Calculations on MnCe₃Li₃Se₈ (No. 166) with DFT (r2SCAN) yield a mean atomic volume of 25.1 Å³/atom.
With r2SCAN+rVV10, we obtain for Nb₃K₂Br₉ (No. 12) a mean atomic volume of 28.9 Å³/atom.
Calculations on Pu₃PO₃ (No. 148) with DFT (r2SCAN) yield a mean atomic volume of 19.1 Å³/atom.
Calculations on YPd4CuZn2 (R-3m) with DFT (r2SCAN) yield a mean atomic volume of 15.9 Å³/atom.
With DFT (r2SCAN), we obtain for AgPd₁₄Se (No. 38) a mean atomic volume of 15.3 Å³/atom.
Calculations on SnU₂Ba₃S₉ (No. 164) with r2SCAN+rVV10 yield a mean atomic volume of 27.6 Å³/atom.
With DFT (r2SCAN), we obtain for V₂PrK₂RbO₈ (No. 164) a mean atomic volume of 17.7 Å³/atom.
Calculations on VK₃Te₂Se₂ (No. 42) with r2SCAN+rVV10 yield a mean atomic volume of 33.9 Å³/atom.
Calculations on RuFeP (No. 62) with DFT (r2SCAN) yield a mean atomic volume of 11.8 Å³/atom.
Calculations on BeY₆Br₁₀ (No. 2) with r2SCAN+rVV10 yield a mean atomic volume of 29.5 Å³/atom.
With r2SCAN+rVV10, we obtain for TiCe₃Tl₃S₈ (No. 166) a mean atomic volume of 27.9 Å³/atom.
Calculations on C₁₅H₁₆N₂ (No. 2) with r2SCAN+rVV10 yield a mean atomic volume of 8.8 Å³/atom.
With r2SCAN+rVV10, we obtain for Rb₄Sb₂S₅ (No. 8) a mean atomic volume of 33.8 Å³/atom.
Calculations on manganese titanate (No. 2) with r2SCAN+U yield a mean atomic volume of 11.2 Å³/atom. As measured, MnTiO3 (R-3) has a volume of 10.89 Å³/atom (diffraction).
With DFT (r2SCAN), we obtain for Pr3EuAl4O12 (C2) a mean atomic volume of 10.7 Å³/atom.
Calculations on Sr7CaCoFe7O24 (R3m) with r2SCAN+U yield a mean atomic volume of 11.3 Å³/atom.
Calculations on VErCsBr₆ (No. 149) with r2SCAN+U+rVV10 yield a mean atomic volume of 37.7 Å³/atom.
With r2SCAN+rVV10, we obtain for C₃H₁₀NBr (No. 11) a mean atomic volume of 8.9 Å³/atom. Measurements on it find a volume of 9.35 Å³/atom (100 K, diffraction).
With DFT (r2SCAN), we obtain for Zr₅SiBi₃ (No. 193) a mean atomic volume of 22.1 Å³/atom.
Calculations on GaZrRu₂ (No. 225) with DFT (r2SCAN) yield a mean atomic volume of 15.3 Å³/atom.
With r2SCAN+rVV10, we obtain for β-silver iodide a mean atomic volume of 34.6 Å³/atom. As measured, it has a volume of 34.03 Å³/atom (diffraction).
Calculations on Cs2MgVF6 (Fm-3m) with r2SCAN+U yield a mean atomic volume of 15.2 Å³/atom.
Calculations on GeH₃SBr₃ (No. 7) with r2SCAN+rVV10 yield a mean atomic volume of 22.0 Å³/atom.
Calculations on Mg5HfAu6 (Immm) with DFT (r2SCAN) yield a mean atomic volume of 18.0 Å³/atom.
Calculations on V₂UK₃Se₆ (No. 12) with r2SCAN+rVV10 yield a mean atomic volume of 25.3 Å³/atom.
With DFT (r2SCAN), we obtain for EuPd3S4 (Pm-3n) a mean atomic volume of 18.9 Å³/atom.
With DFT (r2SCAN), we obtain for ZrCuAu (I4mm) a mean atomic volume of 17.1 Å³/atom.
Calculations on FePd6Cu (P4/mmm) with DFT (r2SCAN) yield a mean atomic volume of 14.3 Å³/atom.
With DFT (r2SCAN), we obtain for AuNaF₆ (No. 148) a mean atomic volume of 14.2 Å³/atom.
With DFT (r2SCAN), we obtain for Ga₂Ag₂Ca (No. 139) a mean atomic volume of 20.5 Å³/atom.
Calculations on copper(I) bromide-IV with r2SCAN+rVV10 yield a mean atomic volume of 21.3 Å³/atom. Experimentally, CuBr (F-43m) has a volume of 23.09 Å³/atom (diffraction).
Calculations on PuCoSrO₆ (No. 163) with r2SCAN+U yield a mean atomic volume of 13.9 Å³/atom.